Computed values

PET-OMAD-S+D3(BJ) (machine-learned potential) run on YScAlN3 (P3m1) finished: K0 = 202 GPa
GGA-PBE run on WMo (Cmmm), +1.5% uniaxial strain along [001], other dimensions held finished: lowest optical phonon frequency at Γ (imaginary shown as negative) = 128.7 1/cm
LAK run on CaMg4Ta (P-6m2) (remark: doubtful: it includes the strain energy of another functional's geometry) finished: enthalpy of formation = 0.27 eV/atom
GGA-PBE run on L12-ordered PtFe3 finished: density of electronic states g(E) within roughly 0.2 eV on either side of the Fermi level = 1.121 states/eV per atom, avg. Fermi velocity vF = 3.083 10⁵ m/s, near-EF spin polarization = -62.13 %, largest on-site spin moment = 2.722 μB; vs experimental value: ordered moment = 2.7 μB (for Fe)
r²SCAN run on PbGeSe4 (Cmmm) finished: density of electronic states g(E) within roughly 0.2 eV on either side of the Fermi level = 0.753 states/eV per atom
MACE-MPA-0 (machine-learned potential) run on Sc2Hf3C4O (R3m) finished: C44 = 129.4 GPa
GGA-PBEsol run on SnGeSi3 (R3m), +2% biaxial strain in the (0001) plane finished: a = 4.109 angstrom, c lattice constant = 49.06 angstrom, ρ = 3.828 g cm⁻³, mean nearest-neighbour distance = 2.427 angstrom, distance from tin to the closest atom in its first coordination shell = 2.550 angstrom, d_max from Sn to its first coordination shell = 2.645 angstrom
r²SCAN run on Cd3ZnSe4 (Pm), +0.8% uniaxial strain along [100] finished: a = 7.020 angstrom, lattice constant b = 4.228 angstrom, c lattice constant = 7.372 angstrom, ρ = 5.453 g cm⁻³, mean nearest-neighbour distance = 2.561 angstrom, distance from zinc to the closest atom in its first coordination shell = 2.470 angstrom